Heusler NbCo2Al, substitutional Cu on the Co site (CuCo), dopant: Cu, 12.5% by r2SCAN → unit-cell parameter a 5.957 Å, average distance from the dopant site to its 8 nearest neighbors 2.593 Å, atomic volume change ΔΩ/Ω0 1.089 %
TaFeGe (space group P6_3mc) by r2SCAN → unit-cell parameter a 4.128 Å, unit cell dimension c 5.979 Å, D_calc 11.65 g/cm³, ⟨dNN⟩ 2.484 Å, closest atom–atom distance 2.440 Å
Zr6CuAs2, thin film exposing the (10-10) face, ca. 13 Å thick, in the ordered crystal's own setting, outermost Zr sites occupied by Hf by r2SCAN → theoretical band gap 0.0 eV
HgZn4S2Te3 (space group R3m), neutral missing S atom (VS) (site 2 of 2), periodic cell with 40 atoms by r²SCAN+D4 → theoretical largest Eg near the Fermi energy 0.268 eV, theoretical E_LUMO − E_HOMO 0.268 eV
Mg3Se2S (space group Pm) by PET-OMAD-S+D3(BJ) (machine-learned potential) → ΔEf -1.3 eV/atom
(100) Ba2MnB2O6 surface (space group C2/m), t_film = 12.5 Å by HSE06 (remark: not the ground state) → surface energy 0.7 J/m²
Cs2PtF6 (space group P-3m1), substitutional Sr on the Cs site (SrCs), dopant: Sr, 25% by AM05 → theoretical largest Eg near the Fermi energy 2.097 eV, theoretical E_LUMO − E_HOMO 0.677 eV
Ge7S3SeTe3 (space group P1), Sb substituting for Ge (next to 1 S and 2 Se), 1 in 14 by HSE06 (remark: doubtful: it relaxed to a cell whose proportions differ from the given one's by over 8%) → theoretical E_LUMO − E_HOMO 0.000 eV
(100) Zr2MoGe2 surface (space group P4/mbm), t_film = 13.6 Å by HSE06 → density of states N(E) averaged over approximately EF ± 0.2 eV 0.515 states/eV per atom
Sb2OSSe (space group C2/m), neutral missing S atom (VS), periodic cell with 30 atoms by r²SCAN+D3(BJ) → average outward displacement of the defect's nearest neighbors -0.196 Å, maximum displacement of a host atom from its unrelaxed position 0.316 Å
(11-20) MgSc2Se surface (space group R-3m), t_film = 7.2 Å by HSE06 (remark: doubtful: it includes the strain energy of another functional's geometry) → surface energy 1.0 J/m²
cubic BaTiO3 by WC → theoretical band gap 1.8 eV [lab value: band gap 3.41 eV (thermal gap from high-temperature equilibrium conductivity (above 600 C), conductivity minimum vs PO2)]
Bi2Se3O10 (space group C2/c) by HSE06 → theoretical largest Eg near the Fermi energy 4.878 eV, theoretical E_LUMO − E_HOMO 4.878 eV
Ga4AlN5 (space group Imm2), O substituting for N (next to 4 Ga), 1 in 25 by HSE06 (remark: doubtful: it includes the strain energy of another functional's geometry) → ΔE_sub -0.4 eV
(10-10) Ca3PdIn3Ge2 surface (space group P-62m), t_film = 12.6 Å by PBEsol → density of states N(E) averaged over approximately EF ± 0.2 eV 0.517 states/eV per atom
Na2HfI6 (space group R-3) by HSE06+D3 → unit-cell parameter a 7.683 Å, unit cell dimension c 20.66 Å, D_calc 4.650 g/cm³, ⟨dNN⟩ 2.920 Å, average interlayer spacing 6.888 Å
MgCN2 (space group R-3m) by G0W0+BSE → Eb (lowest direct exciton) 1.297 eV, refractive index at λ = 589 nm from the Bethe–Salpeter equation 1.797
LaAu3As2 (space group P-1), substitutional Lu on the La site (LuLa), 1 out of 4 by BEEF-vdW → density of states N(E) averaged over approximately EF ± 0.4 eV 0.214 states/eV per atom
La2GeI2 (space group R-3m), 2D form, 1L by HISS → CBM effective mass 0.27 m_0
Sn4RuP4 (space group P1) by WC (remark: doubtful: it includes the strain energy of another functional's geometry) → ΔEf -0.2 eV/atom
(11-20) CoPdNi2 surface (space group P3m1), t_film = 7.7 Å by HSE06 (remark: doubtful: the run may have ended in a false, metastable or unconverged electronic or spin state) → work function 4.3 eV
Sr2Cu2CoO2S2 (space group I4/mmm) by HSE06 → largest local magnetic moment (spin contribution) 2.595 μ_B [lab value: ordered moment 3.81 μB (for Co, powder neutron diffraction)]
ZnO2 (space group Pa-3), Mg substituting for Zn, 25% Mg by DD-RSH-CAM → theoretical largest Eg near the Fermi energy 7.007 eV, theoretical E_LUMO − E_HOMO 7.007 eV [lab value: ZnO2 (Pa-3): band gap 4.5 eV (nanostructure, optical measurement)]
(110) TaPdZn2 surface (space group P4/mmm), t_film = 8.1 Å by r2SCAN → ⟨dNN⟩ 2.629 Å, slab thickness between the outermost nuclei 6.254 Å, closest atom–atom distance 2.593 Å
SrCa2Pt8Pd (space group C2/m), neutral Pd-on-Pt antisite (PdPt) (7-fold site), periodic cell with 36 atoms by HSE06 → density of states N(E) averaged over approximately EF ± 0.4 eV 0.470 states/eV per atom
ScNi2B2C (space group I4/mmm), (100) surface, 8.4 Å film by r2SCAN → surface energy 2.6 J/m²
AuSnAs (space group C2) by PBEsol → VRH shear modulus G 23.18 GPa, Young's modulus E in the Hill approximation 60.64 GPa, polycrystalline Poisson's ratio ν (Hill average) 0.308, longitudinal wave velocity of the polycrystalline aggregate 3.058 km s⁻¹, polycrystalline shear wave velocity 1.610 km s⁻¹, θD^el 185.3 K
MgCd5S5Se (space group P3m1), I substituting for Se, 1 in 4 by PBEsol → theoretical largest Eg near the Fermi energy 1.098 eV, theoretical E_LUMO − E_HOMO 0.000 eV
NaSr2RuO6 (space group P21/c), neutral Na-on-Sr antisite, 40-atom cell by HSE06 → theoretical E_LUMO − E_HOMO 0.498 eV, net μ_spin per cell 3 μ_B, largest local magnetic moment (spin contribution) 0.542 μ_B
Ti2ZnN (space group P63/mmc), Pd substituting for Zn, 1 in 8 by r2SCAN → density of states N(E) averaged over approximately EF ± 0.4 eV 0.530 states/eV per atom
(010) Ga3NAsSb surface (space group Cm), t_film = 5.7 Å by PET-OMAD-S (machine-learned potential) → surface energy 0.5 J/m²
Tl3In2I5 (space group C2/m), substitutional Cd on the In site (CdIn), 1 out of 6 by r²SCAN+rVV10 → net μ_spin per cell 1 μ_B, largest local magnetic moment (spin contribution) 0.452 μ_B